crystal & space group & system & theory & remark & result & measured \\
\hline
Ga3Ni4Y2Si & No. 115 & neutral nickel-on-gallium antisite defect (Ni(Ga)) (4-fold site), 30-atom cell & HSEsol & - & average DOS within approximately ±0.4 eV of the Fermi level 0.492 states/eV per atom & - \\
NiPt2CoFe6 & No. 99 & copper atom occupying an iron lattice site (Cu(Fe)) (next to 4 Fe and 8 Pt), 8.33% Cu & DFT-LDA & - & average DOS within approximately ±0.4 eV of the Fermi level 1.068 states/eV per atom; spin polarisation of the electronic states near the Fermi level -30.16 %; total spin magnetic moment of the cell 34.25 Bohr magnetons; largest atomic spin magnetic moment 2.984 Bohr magnetons & - \\
AlY4Cl5 & No. 2 & neutral yttrium vacancy (V(Y)) (next to 2 Al and 4 Cl), 30-atom cell & HISS & - & average DOS within approximately ±0.4 eV of the Fermi level 0.256 states/eV per atom & - \\
Mn2YSi2 & No. 139 & - & DFT (r2SCAN) & - & average DOS within approximately ±0.4 eV of the Fermi level 0.533 states/eV per atom; spin polarisation of the electronic states near the Fermi level -25.58 %; largest atomic spin magnetic moment 2.435 Bohr magnetons & ordered moment = 2.4 μB (for Mn, 80 K, neutron powder diffraction) \\
BaZn2Al & R3m & - & mTASK & - & average DOS within approximately ±0.4 eV of the Fermi level 0.518 states/eV per atom & - \\
AlTi8C4 & No. 12 & - & hybrid DFT (HSE06) & - & average DOS within approximately ±0.4 eV of the Fermi level 0.414 states/eV per atom & - \\
MgYAu2 & P4/mmm & neutral Y vacancy, 32-atom cell & DFT (PBEsol) & - & average DOS within approximately ±0.4 eV of the Fermi level 0.486 states/eV per atom & - \\
SnInAg6 & No. 187 & neutral tin self-interstitial (Sn(i)), 24-atom cell & DFT (r2SCAN) & doubtful & average DOS within approximately ±0.4 eV of the Fermi level 0.258 states/eV per atom & - \\
CuSr & No. 62 & lanthanum atom occupying a strontium lattice site (La(Sr)) (7-fold site), 1 in 16 & hybrid DFT (HSE06) & - & average DOS within approximately ±0.4 eV of the Fermi level 0.509 states/eV per atom & - \\
Au2InSb & No. 6 & zinc atom occupying an indium lattice site (Zn(In)), 1 in 8 & DFT (PBEsol) & - & average DOS within approximately ±0.4 eV of the Fermi level 0.379 states/eV per atom & - \\
Pd7SnP2Te2 & I4/mmm & Sb substituting for Te, 1 in 4 & HSEsol & doubtful: the average over energy may be far from the value at the Fermi level itself, and can even change the other way & average DOS within approximately ±0.4 eV of the Fermi level 0.287 states/eV per atom & - \\
Co7Zr4Ge6 & No. 229 & - & r²SCAN+rVV10 & - & average DOS within approximately ±0.4 eV of the Fermi level 0.527 states/eV per atom & - \\